Simulation summary

* HfWSiC (space group Pmmm, no. 47): PBE incompressibility 175 GPa
* ordered Ga<sub>0.5</sub>Al<sub>0.5</sub>Sb (space group R3m, no. 160): PBE G<sub>VRH</sub> 28.88 GPa, isotropic Young's modulus in the Voigt–Reuss–Hill (VRH) scheme 71.93 GPa, elastic stiffness c11 90.34 GPa, elastic stiffness c12 27.95 GPa, elastic stiffness c13 22.80 GPa
* NiGaAs (space group F-43m), on the lattice of NiSiAs: PBEsol near-Fermi-level density of states (DOS, window half-width ≈ 0.2 eV) 0.316 states/eV per atom, average Fermi velocity 6.955 10⁵ m/s, largest local magnetic moment (spin contribution) 0.000 μB
* NbW<sub>2</sub>S<sub>6</sub>, isolated sheet, uniaxially strained by +2.4% along a shortest lattice vector: MS2 WF 5.9 eV
* YHfCu2Si4 (space group P4mm): optB88-vdW near-Fermi-level density of states (DOS, window half-width ≈ 0.2 eV) 0.443 states/eV per atom
* ScAl<sub>3</sub>C<sub>3</sub> (space group P6<sub>3</sub>/mmc, no. 194): PBEsol lowest q = 0 optical phonon frequency ν<sub>opt</sub> (minus sign if imaginary) 72.09 cm⁻¹
* PbSi<sub>5</sub>N<sub>8</sub> (space group R-3m, no. 166): HSE06@PBE calculated E<sub>gap</sub> 2.2 eV
* CoCdB<sub>2</sub> (space group Amm2, no. 38), P = 2.5 GPa: PBEsol near-Fermi-level density of states (DOS, window half-width ≈ 0.2 eV) 0.532 states/eV per atom, average Fermi velocity 3.002 10⁵ m/s
* InAl<sub>5</sub>Sb<sub>2</sub>As<sub>4</sub> (space group Pmm2, no. 25): PBE0@PBE calculated minimum vertical band gap 1.896 eV
* TaVS<sub>5</sub> (space group I4mm, no. 107), P = 2 GPa: PBEsol volume change -3.561 %
* Pt<sub>2</sub>Pd<sub>3</sub>Ge<sub>2</sub>V<sub>3</sub> (space group P3m1, no. 156): WC magnetic moment per atom 0.6 μ_B/atom
* WVO<sub>4</sub> (space group Cmmm, no. 65): RPBE near-Fermi-level density of states (DOS, window half-width ≈ 0.2 eV) 0.400 states/eV per atom, spin polarisation of the electronic states near the Fermi level 74.97 %, largest local magnetic moment (spin contribution) 1.770 μB
* CaZnO2 (space group I41/amd): HSE06@PBE calculated minimum vertical band gap 4.660 eV
* Ga<sub>4</sub>As<sub>3</sub>Bi (space group Pmm2, no. 25): CHGNet 0.3.0 (machine-learned potential) (remark: without LO-TO splitting) highest phonon wavenumber at q = 0 (without LO–TO splitting) 171 cm⁻¹
* Cd<sub>2</sub>SO (space group P4/mmm, no. 123): PET-MAD-S 1.6 (machine-learned potential) V/N 17 Å³/atom
* ZrN (space group P6<sub>3</sub>/mmc, no. 194), -1% [0001] uniaxial strain: r2SCAN (remark: without LO-TO splitting) highest phonon wavenumber at q = 0 (without LO–TO splitting) 477 cm⁻¹
* MgGePAs (space group R3m, no. 160): PBEsol a 4.015 angstrom, cell length c 20.32 angstrom, density ρ 3.562 g/cm³, mean nearest-neighbor separation 2.420 angstrom
* HfZrTi<sub>2</sub>Si<sub>4</sub> (space group Pm, no. 6), +2% (010) biaxial strain: PBEsol V/N 16 Å³/atom
* ordered W<sub>0.5</sub>Mo<sub>0.5</sub>S<sub>2</sub> (space group P-3m1, no. 164), +1% (0001) biaxial strain: LDA calculated E<sub>gap</sub> 0.7 eV [expt.: unstrained W0.5Mo0.5S2 (alloy, P63/mmc): band gap = 1.4 eV (photoluminescence at ambient conditions)]
* Ti<sub>2</sub>PtAl<sub>5</sub> (space group P2, no. 3): PBEsol average Pt-site bond length (12 nearest neighbors) 2.787 angstrom
* ordered Hf<sub>0.5</sub>Ti<sub>0.5</sub>O<sub>2</sub> (space group P-42<sub>1</sub>m, no. 113), +2.4% (001) biaxial strain, out-of-plane dimension fixed: PBEsol mean nearest-neighbor separation 1.975 angstrom, shortest O–neighbor distance in the first coordination shell 1.921 angstrom, distance from O to its farthest first-shell neighbor 2.110 angstrom
* HfZr<sub>2</sub>Ti<sub>3</sub>N<sub>6</sub> (space group C2/m, no. 12): r2SCAN a 9.895 angstrom, lattice parameter b 4.431 angstrom, cell length c 6.255 angstrom, density ρ 7.507 g/cm³, mean nearest-neighbor separation 2.195 angstrom, conventional-cell β 108.3 °
* Y<sub>2</sub>Sc<sub>3</sub>Al<sub>2</sub>InN<sub>8</sub> (space group Pmm2, no. 25), [100]–[010] shear strain: +5.4%: MACE-MPA-0 (machine-learned potential) total energy per atom referenced to zero strain 14.46 meV atom⁻¹, shearing stress 7.255 GPa
* SnGeSeTe (space group Pmn2<sub>1</sub>, no. 31), +2% [001] uniaxial strain: HSE06@PBE calculated E<sub>gap</sub> 0.7 eV
* TiWCr<sub>2</sub>C<sub>2</sub> (space group P4mm, no. 99), +1.5% axial strain along [110] at fixed cross-section: PBEsol near-Fermi-level density of states (DOS, window half-width ≈ 0.2 eV) 0.610 states/eV per atom, total energy per atom referenced to zero strain 4.380 meV atom⁻¹, σ<sub>uniaxial</sub> (tensile > 0) 8.826 GPa
* β-Sn<sub>3</sub>N<sub>4</sub>: MACE-MPA-0 (machine-learned potential) V/N 17 Å³/atom
* ordered Mg<sub>0.4</sub>Zn<sub>0.6</sub>O (space group R3m, no. 160), P = 2 GPa: mBJ orientationally averaged effective hole mass (harmonic average) 1.408 mₑ
* ordered Ge<sub>0.25</sub>Si<sub>0.75</sub> (space group Pmn2<sub>1</sub>, no. 31), -1.5% (001) biaxial strain: GFN1-xTB (tight binding) (remark: without LO-TO splitting) highest phonon wavenumber at q = 0 (without LO–TO splitting) 453 cm⁻¹ [expt.: Ge0.25Si0.75 (diamond-type random alloy, Fd-3m): highest zone-centre phonon = 502 cm⁻¹ (film, 300 K, Raman scattering)]
* LiBiCl<sub>4</sub> (space group C2/m, no. 12): MACE-MPA-0+D3(BJ) (machine-learned potential) G<sub>VRH</sub> 7.65 GPa, isotropic Young's modulus in the Voigt–Reuss–Hill (VRH) scheme 19.00 GPa, Voigt-Reuss-Hill Poisson ratio ν<sub>VRH</sub> 0.242
* LiPd<sub>2</sub>Sn (space group Fm-3m, no. 225): PBEsol formation enthalpy -0.7 eV atom⁻¹
* LiTi2VF11 (space group C2/m): PBE+U V/N 13 Å³/atom
* LaYSc<sub>2</sub>O<sub>6</sub> (space group P3m1, no. 156): LDA (remark: doubtful: it includes the strain energy of another functional's geometry) formation enthalpy -3.7 eV atom⁻¹